First-principles data

| formula | space group | system | lab value | theory | remark | result |
|---|---|---|---|---|---|---|
| Ti2Nb2W3Si4N13 | P3m1 | - | - | PBEsol | - | density 7.42 g/cm³; energy above competing phases 34 meV/atom; states at Fermi level 0.18 per eV per atom |
| Ag2S3 | Fdd2 | - | - | r2SCAN | - | electronic permittivity by r2SCAN 7.10 |
| MgCd3Sb2As6 | P1 | (22-1) surface | - | r2SCAN+rVV10 | may be polar | surface energy 0.66 J/m² |
| sodium gold oxide (NaAuO2) | C2/m | temperature: 300 | - | Boltzmann equation in PET-MAD, on a structure that the potential relaxed and DFT didn't | - | share of the lattice thermal conductivity that is tunnelling between modes at 300 K by the Boltzmann equation in a learned potential 1.20 %; share of the heat-carrying phonons' scattering that is by four-phonon collisions at 300 K by the Boltzmann equation in a learned potential 10.9 %; free path beyond which half of the heat is carried at 300 K by the Boltzmann equation in a learned potential 35.1 nm; lattice thermal conductivity along a at 300 K by the Boltzmann equation in a learned potential 3.17 W/(m K); lattice thermal conductivity along b at 300 K by the Boltzmann equation in a learned potential 37.76 W/(m K); lattice thermal conductivity along c at 300 K by the Boltzmann equation in a learned potential 5.11 W/(m K) |
| Ca3YGe2SbTeO14 | Pmna | - | - | HSE06 | - | formation energy -2.27 eV per atom |
| delafossite AuAlO2 | R-3m | - | - | r2SCAN+rVV10 | - | net magnetic moment 0.00 μB per atom |
| ZnAlON | Pna21 | - | - | r2SCANh, of the electrons alone, at long wavelengths | - | birefringence 0.008; refractive index 1.999 |
| TiPo2O6 | Aea2 | - | - | HSE06 | - | calculated band gap 3.94 eV |
| La2ZrTiO4N2 | Pc | - | - | HSE06, on the structure from r2SCAN, of the electrons alone, at long wavelengths | - | refractive index in HSE06 2.441; birefringence in HSE06 0.136 |
| LuY(BO3)2 | P-1 | - | - | r2SCAN0 | - | formation energy -3.40 eV per atom |
| aluminum hydride (AlH3) | R-3c | - | AlH3 (Pnnm): volume = 9.52 Å³/atom (293 K, diffraction) | r2SCAN | - | volume 8.3 Å³ per atom |
| CsRbCuAuO2 | P4/mmm | temperature: 300 | - | Boltzmann equation in PET-MAD, on a structure that the potential relaxed and DFT didn't | - | mean lattice thermal conductivity at 300 K by the Boltzmann equation in a learned potential 0.71 W/(m K); lattice thermal conductivity in its best direction at 300 K by the Boltzmann equation in a learned potential 0.82 W/(m K); lattice thermal conductivity in its worst direction at 300 K by the Boltzmann equation in a learned potential 0.65 W/(m K); ratio of the best direction's lattice thermal conductivity to the worst's at 300 K by the Boltzmann equation in a learned potential 1.26; mean lattice thermal conductivity with one isotope of each element at 300 K by the Boltzmann equation in a learned potential 0.71 W/(m K); mean width of the phonons, as a share of their frequency, at 300 K by the Boltzmann equation in a learned potential 4.70 % |
| La8Mg2P3S6 | R-3m | - | - | r2SCAN+rVV10 | - | formation energy -2.06 eV per atom |
| intermetallic TiTa3Al3 | P-6m2 | - | - | r2SCAN | - | bulk modulus 166 GPa |
| cesium gallium bromide (CsGaBr4) | Pna21 | (010) surface | - | r2SCAN | - | surface energy 0.06 J/m² |
| Ti5Pt5AlGe2Si2 | I-4m2 | (101) surface | - | r2SCAN | - | surface energy 2.03 J/m² |